## InSc<sub>7</sub>N<sub>8</sub> (space group #12), biaxial ε<sub>∥</sub> = +0.5%, (010) plane
GGA-PBEsol results
mean electron effective mass: 0.26 m_e

## Zr2PtNiSn2 (space group R3m), +3% uniaxial strain along [1-100], other dimensions held
GGA-PBE results
hole mass (harmonic mean over directions): 0.536 m_e
energy relative to the unstrained cell: 11.51 meV/atom
uniaxial stress, positive in tension: 5.836 GPa

## PtHfS<sub>4</sub> (space group #10)
r²SCAN+D3(BJ) results
mean electron effective mass: 0.44 m_e

## Sn3PO4F3 (space group R3), -0.5% biaxial strain in the (0001) plane
PET-OMat-S (machine-learned potential) results
volume: 18.7 Å³/atom
experimental value: unstrained Sn3PO4F3 (R3): volume = 17.34 Å³/atom (diffraction)